[PET-OMat-S (machine-learned potential)] L12 YAl3 (Pm-3m): atomic volume = 19 Å³ per atom
[PBE] CoTiSn (P6₃/mmc, hexagonal): atomic volume = 16 Å³ per atom; vs lab value: CoTiSn (F-43m): volume = 17.97 Å³/atom (diffraction)
[PBEsol] Mg₃NiO₄ (Pm-3m, cubic): atomic volume = 9 Å³ per atom
[PBEsol] CuPt-ordered Ga2PAs (R3m): atomic volume = 21 Å³ per atom
[GFN1-xTB (tight binding)] c-boron phosphide, under biaxial strain of +0.75% in the (001) plane: atomic volume = 12 Å³ per atom; vs lab value: unstrained BP (F-43m): volume = 11.77 Å³/atom (diffraction)
[MACE-MPA-0+D3(BJ) (machine-learned potential)] WSTe (Pm, monoclinic): atomic volume = 21 Å³ per atom
[r²SCAN+rVV10] tetragonal PbTiO3 (P4mm): atomic volume = 13 Å³ per atom; vs lab value: volume = 12.66 Å³/atom (90 K, diffraction)
[PET-MAD-S 1.6 (machine-learned potential)] MgPt₃N₃F₃ (Pm, monoclinic), under biaxial strain of -3% in the (001) plane: atomic volume = 13 Å³ per atom